Task: estimate the SevenNet-0+D3(BJ) (machine-learned potential) result for Li6LaYBi4 in P2/m (remark: without LO-TO splitting).
Answer: maximum zone-center phonon frequency (no LO-TO splitting) 337 cm⁻¹

Q: What does PBEsol give for Cr2MoO9 in Cmmm (remark: doubtful)?
A: The average DOS within approximately ±0.4 eV of the Fermi level is 0.339 states/eV per atom.

Q: What does PBE+D2 give for ScAlO3 in R3 (R3 order with 50% unlike pairs) (remark: doubtful)?
A: The electron effective mass m* is 3.79 mₑ.

Task: estimate the LDA result for ordered PbS0.5Se0.5 in R-3m.
Answer: computed min. direct gap 0.229 eV
In experiments on PbS0.5Se0.5 (alloy, Fm-3m), the band gap is 0.33 eV (300 K).

Q: What does HSE06 give for ordered MnPS1.5Se1.5 in R3 (biaxially strained by -0.5% in the (0001) plane)?
A: The magnetic moment per atom is 0.00 Bohr magnetons per atom.

Q: What does LDA give for cubic perovskite BaZrO3 (3 GPa)?
A: The computed min. direct gap is 3.358 eV.
In experiments on BaZrO3 (cubic perovskite, Pm-3m) at ambient pressure, the smallest direct gap is 4.86 eV (UV-visible transmittance).

Q: What does GFN1-xTB (tight binding) give for Ga4Al2P5As in Pmm2 (uniaxial strain ∥ [010]: -1.5%)?
A: The strain energy is 1.553 meV/atom and the σ_uniaxial (tensile > 0) is -1.520 GPa.

Task: estimate the LAK result for La4Mn3FeSi4 in Pmm2 (biaxially strained by +3% in the (001) plane).
Answer: magnetic moment per atom 0.95 Bohr magnetons per atom

Task: estimate the PBE+U result for AuNiF3 in R-3.
Answer: magnetic moment per atom 0.40 Bohr magnetons per atom

Q: What does PBEsol give for Nb2CN in Pmm2?
A: The average DOS within approximately ±0.2 eV of the Fermi level is 0.551 states/eV per atom and the mean carrier speed at the Fermi energy is 3.624 10⁵ m/s.

Task: estimate the r2SCAN result for Mg14AgSb in P-6m2 (uniaxial strain ∥ [0001]: -2%).
Answer: average transverse strain 0.405 %

Task: estimate the LDA result for brucite-type CdH2O2 (+4.5% strain along the [11-20] axis, no transverse cell relaxation).
Answer: reciprocal of the direction-averaged inverse hole effective mass 1.082 mₑ, strain energy 7.049 meV/atom and σ_uniaxial (tensile > 0) 5.218 GPa

Task: estimate the CHGNet 0.3.0 (machine-learned potential) result for CaBi2O4 in Imma.
Answer: volume 17.3 Å3/atom

Q: What does HSE06 give for ordered Zr0.5Ti0.5O2 in I-4m2 (biaxially strained by +0.8% in the (001) plane)?
A: The computed min. direct gap is 3.852 eV.
When unstrained Zr0.5Ti0.5O2 (alloy, Pbcn) is measured, the band gap is 3.65 eV (diffuse reflectance at room temperature).

Q: What does PET-OMAD-S (machine-learned potential) give for Cs2NaInI6 in P4/mmm (remark: without LO-TO splitting)?
A: The maximum zone-center phonon frequency (no LO-TO splitting) is 187 cm⁻¹.

Q: What does r2SCAN give for TiNbMo2 in Imm2?
A: The average DOS within approximately ±0.2 eV of the Fermi level is 0.843 states/eV per atom.

Task: estimate the AM05 result for PtPd4 in R-3m (uniaxial strain ∥ [0001]: +1%).
Answer: average DOS within approximately ±0.2 eV of the Fermi level 2.000 states/eV per atom

Task: estimate the LDA+U result for MnSeO4 in Cmcm (nonmagnetic calculation) (remark: doubtful: it includes the strain energy of another functional's geometry).
Answer: energy referenced to the solution from a ferromagnetic initial guess 1355 meV per Mn atom

Q: What does PBE+D3(BJ) give for PbHgS2 in R3m (remark: doubtful: the cell is unstable against strain in DFT)?
A: The single-crystal elastic constant C11 is 77.31 GPa, the single-crystal elastic constant C12 is 55.28 GPa, the single-crystal elastic constant C13 is 46.83 GPa, the single-crystal elastic constant C33 is 121.7 GPa and the single-crystal elastic constant C44 is -3.29 GPa.

Task: estimate the PBEsol result for KScZr2O6 in I-42m.
Answer: ρ 4.748 g cm⁻³, mean distance to the closest neighbouring atom 2.155 Å, unit-cell parameter a 5.538 Å, lattice parameter c 8.267 Å and ⟨d⟩ from the Zr site to its 6 NNs 2.087 Å

Q: What does MACE-MPA-0+D3(BJ) (machine-learned potential) give for Ba2PbTi3O9 in P4/mmm?
A: The volume is 12.7 Å3/atom.

Task: estimate the PBE result for LaMnCrGe2 in I-4m2 (remark: not the ground state).
Answer: computed E_g 0.00 eV

Task: estimate the rev-vdW-DF2 result for Sc2Sb2Se3Te3 in Cm.
Answer: volume 28.9 Å3/atom

Task: estimate the PBE result for NaBiS2 in R-3m (+0.75% biaxial strain in the (0001) plane).
Answer: computed E_g 1.40 eV
Experiment gives NaBiS2 (alloy, Fm-3m) a band gap of 1.4 eV (nanostructure, optical absorption).